Computed values

Q: What does PBE+D3(BJ) give for VMn3O8 (space group R-3m) (+2.25% uniaxial strain along [11-20], other dimensions held)?
A: The net magnetization is 0.83 μB/atom.

Q: What does DFT-PBE give for PdAu4Cu3Sn4 (space group C2/m) (-1.6% uniaxial strain along [010])?
A: The average volume per atom is 18.9 A^3/atom.

Q: What does DFT-PBE give for eta-MgZn$_{2}$?
A: The theoretical band gap is 0.00 eV.
As measured, MgZn2 (P63/mmc) has a band gap of 0 eV (metallic, no gap).

Q: What does MACE-MPA-0 (machine-learned potential) give for monoclinic Ag$_{3}$Au$_{3}$Sn$_{2}$ (space group Pm, #6)?
A: The bulk modulus is 75 GPa.

Q: What does MACE-MPA-0 (machine-learned potential) give for GdYH2O4 (space group Pm)?
A: The formation enthalpy is -2.78 eV/atom.

Q: What does WC give for cubic lanthanum aluminum oxide (space group Pm$\bar{3}$m, #221) ([001]–[110] shear strain: +1.12%)?
A: The hole eff. mass (directional harmonic avg.) is 0.893 m_e, the energy relative to the unstrained structure is 0.695 meV per atom and the shear stress τ is 1.834 GPa.

Task: estimate the DFT-PBEsol result for monoclinic YScTa$_{2}$O$_{8}$ (space group P2, #3).
Answer: average volume per atom 12.1 A^3/atom

Task: estimate the PBE+D3(BJ) result for orthorhombic niobia (space group Pmmn, #59).
Answer: total energy with respect to the Pbam structure -75.06 meV per atom

Q: What does DFT-PBE give for orthorhombic Ba$_{2}$SnTiO$_{6}$ (space group Amm2, #38) (uniaxial strain ε = -1.5% along [010])?
A: The theoretical band gap is 2.18 eV.

Task: estimate the vdW-DF-C09 result for CsCl-type LiAg (space group Pm-3m) (-2% uniaxial strain along [110]) (remark: without LO-TO splitting).
Answer: highest phonon wavenumber at q = 0 (without LO–TO splitting) 372 cm-1

Task: estimate the MACE-MPA-0 (machine-learned potential) result for Hf3TiGe4 (space group Cmmm).
Answer: formation enthalpy -0.55 eV/atom

Q: What does DFT-HSE06 give for orthorhombic CsCdI$_{2}$Br (space group Pmmm, #47)?
A: The theoretical band gap is 2.36 eV.

Task: estimate the HSE06@PBE result for rhombohedral GaAl$_{3}$O$_{6}$ (space group R3, #146) (+1.5% (0001) biaxial strain, out-of-plane dimension fixed).
Answer: theoretical minimum direct band gap 6.624 eV
When GaAl3O6 (alloy, R-3c) is measured, the band gap is 7.88 eV (film, XPS energy-loss onset).

Task: estimate the DFT-PBE result for BeY3PS4 (space group P-43m).
Answer: average volume per atom 22.5 A^3/atom

Q: What does DFT-PBEsol give for orthorhombic Fe$_{3}$CoNi$_{8}$ (space group Pmmm, #47) ((001) biaxial strain, ε = -1.2%)?
A: The density of states within about 0.4 eV of the Fermi energy is 0.828 states/eV per atom, the DOS spin polarization near E$_{F}$ is -54.27 %, the largest on-site spin moment is 2.820 Bohr magnetons, the energy relative to the unstrained structure is 2.996 meV per atom and the direction-averaged in-plane stress σ$_{ip}$ (positive for tension) is -3.710 GPa.

Task: estimate the PET-OMAD-S+D3(BJ) (machine-learned potential) result for trigonal ZrSSe (space group P3m1, #156) (uniaxial strain ε = +1.2% along [11$\bar{2}$0]).
Answer: energy relative to the unstrained structure 1.001 meV per atom and uniaxial stress (tension positive) 1.278 GPa

Task: estimate the PET-MAD-S 1.6+D3(BJ) (machine-learned potential) result for tetragonal SrPbTi$_{2}$O$_{6}$ (space group I4mm, #107) (uniaxial strain ε = -1.5% along [100]).
Answer: average volume per atom 12.0 A^3/atom

Task: estimate the PET-OMat-S (machine-learned potential) result for Cd4SSeTe2 (space group P3m1, No. 156).
Answer: lowest zone-center optical phonon frequency (negative if imaginary) 25.01 cm-1

Q: What does rigid-ion Morse (force field) give for rhombohedral Mn$_{2}$ZrTiO$_{6}$ (space group R3, #146) ((0001) biaxial strain, ε = +0.75%)?
A: The average volume per atom is 12.0 A^3/atom.

Q: What does PBE+D3(BJ) give for VPtSe4 (space group P2/m, monoclinic)?
A: The average volume per atom is 20.0 A^3/atom.

Q: What does DFT-PBE give for monoclinic PdPtGeSi (space group Pm, #6) ((001) biaxial strain, ε = +0.5%)?
A: The average volume per atom is 16.2 A^3/atom.

Task: estimate the revPBE result for Cu2Se (space group Pn-3m) (remark: doubtful).
Answer: polycrystalline longitudinal sound velocity 3.142 km s⁻¹, transverse acoustic velocity v$_{T}$ in polycrystalline form 0.737 km s⁻¹ and elastic Debye temperature θ$_{D}$ 86.34 K
As measured, Cu2Se (α, Fm-3m) has a Debye temperature of 235 K.

Q: What does DFT-r2SCAN give for hexagonal CsTaS$_{3}$ (space group P6$_{3}$mc, #186) ((0001) biaxial strain, ε = +2%)?
A: The strain component in the direction normal to (0001) is -0.173 %.

Q: What does HSE06@PBE give for trigonal MgZnO$_{2}$ (space group P3m1, #156) ((0001) biaxial strain, ε = +3%)?
A: The theoretical minimum direct band gap is 3.543 eV.
As measured, MgZnO2 (alloy, P63mc) has a band gap of 4.5 eV (film).

Q: What does DFT-PBE give for cubic VFeIrGe (space group F$\bar{4}$3m, #216) (using the VFeCoGe cell parameters)?
A: The net magnetization is 0.47 μB/atom.

Q: What does DFT-PBEsol give for tetragonal lanthanum niobate (space group P$\bar{4}$m2, #115) (using the LuNbO$_{4}$ cell parameters) (remark: doubtful)?
A: The theoretical minimum direct band gap is 0.908 eV.
Measurements on unstrained LaNbO4 (monoclinic fergusonite, C2/c) find a band gap of 4.35 eV (powder, UV-vis diffuse reflectance).

Q: What does DFT-PBEsol give for rhombohedral Sr$_{2}$BN$_{2}$Br (space group R$\bar{3}$m, #166) (-3% (0001) biaxial strain, out-of-plane dimension fixed) (remark: without LO-TO splitting)?
A: The highest phonon wavenumber at q = 0 (without LO–TO splitting) is 1764 cm-1.

Task: estimate the DFT-r2SCAN result for LaThW2B8 (space group Amm2) (+1.5% biaxial strain in the (001) plane).
Answer: distance from boron to the furthest atom in its first coordination sphere 2.107 Å and strain component in the direction normal to (001) -0.748 %

Task: estimate the DFT (LDA) result for monoclinic MnGaSe$_{2}$I (space group P2/m, #10) (remark: not the ground state).
Answer: average volume per atom 24.4 A^3/atom

Q: What does DFT (LDA) give for orthorhombic NiCo$_{3}$Si$_{8}$ (space group Cmmm, #65)?
A: The formation enthalpy is -0.61 eV/atom.

Q: What does PBE+D3(BJ) give for W3ReS6Se2 (space group P3m1, trigonal)?
A: The formation enthalpy is -0.73 eV/atom.

Q: What does DFT-PBE give for tetragonal Mg$_{4}$SnGe (space group P4/mmm, #123)?
A: The elastic constant C$_{44}$ is 33.28 GPa, the ν$_{VRH}$ is 0.222, the polycrystalline longitudinal sound velocity is 5.171 km s⁻¹, the transverse acoustic velocity v$_{T}$ in polycrystalline form is 3.092 km s⁻¹ and the elastic Debye temperature θ$_{D}$ is 351.1 K.